rev-vdW-DF2 run on HfVSe4 (P2_1/m), magnetic moments reversed on every other (010) plane finished: V/N = 22.2 Å³/atom
DD-RSH-CAM run on C14H10N2 (P2_1/c) finished: calculated energy band gap = 4.56 eV
hybrid DFT (HSE06) run on KTaO3 (Pnma), at 3 GPa finished: calculated energy band gap = 3.43 eV; vs measured: KTaO3 (Pm-3m) at ambient pressure: band gap = 3.5 eV (powder, diffuse reflectance)
OFR2 run on ZrWSnS6 (Cm) finished: calculated energy band gap = 0.00 eV
BEEF-vdW run on SrCoPdO6 (P312) finished: DOS within ~0.4 eV of EF = 0.599 states/eV per atom, spin polarization ratio near the Fermi energy = -64.69 %, highest spin moment of any atom = 1.169 μ_B
PBEsol+D3(BJ) run on C2H8NO2P (P2_1/c) (remark: doubtful: it includes the strain energy of another functional's geometry) finished: formation enthalpy = -0.69 eV per atom
DFT (PBEsol) run on BaGa2Se4 (Cccm), +2.25% biaxial strain in the (010) plane finished: V/N = 28.9 Å³/atom
r2SCAN+D3(BJ) run on BiHBrI (P3m1) finished: V/N = 25.9 Å³/atom
rev-vdW-DF2 run on Cu2MoTe4 (I-42m) finished: elastic constant C33 = 35.97 GPa, elastic constant C44 = 13.58 GPa, νH = 0.230
DFT (PBEsol) run on ZnH12TeO9 (R3), pressure: 3 GPa finished: calculated direct band gap = 4.280 eV
DFT (PBEsol) run on Y3IrAl3SnGe (P-6), under uniaxial strain of -1.5% in the [11-20] direction finished: DOS within ~0.2 eV of EF = 0.258 states/eV per atom, E(ε) − E(0) = 1.918 meV atom⁻¹, σ_uniaxial (tensile > 0) = -2.059 GPa
DFT (r2SCAN) run on CdCoC4N4Se4 (I-4) (remark: doubtful: it includes the strain energy of another functional's geometry) finished: formation enthalpy = 0.13 eV per atom
hybrid DFT (HSE06) run on Sc2Bi2TeSe (P4mm), +2% biaxial strain in the (100) plane, other dimensions held finished: E(ε) − E(0) = 8.718 meV atom⁻¹, mean biaxial stress (tension positive) = 2.526 GPa
hybrid DFT (HSE06) run on Cs2InH5 (P4/mmm), under uniaxial strain of +1% in the [110] direction finished: V/N = 22.4 Å³/atom
BLYP run on Ag3Cu4 (I4/mmm), -3% biaxial strain in the (001) plane finished: DOS within ~0.2 eV of EF = 0.285 states/eV per atom
MACE-MPA-0 (machine-learned potential) run on HfTi3Si2C6 (P3m1), under uniaxial strain of +1.6% in the [11-20] direction finished: V/N = 12.7 Å³/atom